DFT results

Formula	Symmetry	System	lab value	Theory	Remark	Result
In2GaAlP4	P-42m	-	-	MACE-MPA-0 (machine-learned potential)	-	volume 23.6 Å³ per atom
Co3NiSi8	#65	+1% uniaxial strain along [100]	-	GGA-PBE	-	volume 12.9 Å³ per atom
ruthenium tetroxide	#15	at 6 GPa	-	r2SCAN+D3(BJ)	doubtful	mean distance to the nearest neighbour 1.685 Å; shortest distance from O to its first shell of neighbours 1.684 Å; longest distance from O to its first shell of neighbours 1.685 Å
CO2	P3221	at 9 GPa	CO2 (Pa-3) at ambient pressure: volume = 14.82 Å³/atom (150 K, diffraction)	LDA	-	volume 6.7 Å³ per atom
Sr2ZrTiO6	#124	+3% biaxial strain in the (001) plane, other dimensions held	-	GGA-PBEsol	-	theoretical band gap 2.38 eV
WMoN2	#156	+1.2% biaxial strain in the (0001) plane	-	r²SCAN	-	density of states within about 0.4 eV of the Fermi level 0.685 states/eV per atom
Co2AgAl	P-6m2	-	-	GGA-PBE	-	mean Fermi velocity 2.162 10⁵ m/s; spin polarisation near the Fermi level -52.85 %; largest spin moment on one atom 1.112 μB; Drude plasma energy (mean over directions) 4.750 eV; Drude plasma energy (in the basal plane) 4.746 eV; Drude plasma energy (along c) 4.758 eV
CrFeB8	#10	-1.5% uniaxial strain along [100]	-	GGA-PBEsol	-	theoretical band gap 0.00 eV
berndtite (tin disulfide)	#164	-2% uniaxial strain along [11-20]	-	PBE+D3(BJ)	-	volume 22.4 Å³ per atom
In2SbAs	#115	+1% biaxial strain in the (001) plane	-	PET-OMAD-S (machine-learned potential)	-	energy relative to the unstrained cell 1.069 meV/atom; mean in-plane stress, positive in tension 0.563 GPa
RhCo	#187	+1.2% biaxial strain in the (10-10) plane	-	vdW-DF	-	magnetic moment 1.29 μB per atom
GeSi2O6	#21	+1.5% biaxial strain in the (001) plane	-	GGA-PBEsol	-	lattice constant a 5.220 Å; lattice constant b 9.184 Å; lattice constant c 5.561 Å; density 2.800 g/cm³; mean distance to the nearest neighbour 1.634 Å; shortest distance from O to its first shell of neighbours 1.619 Å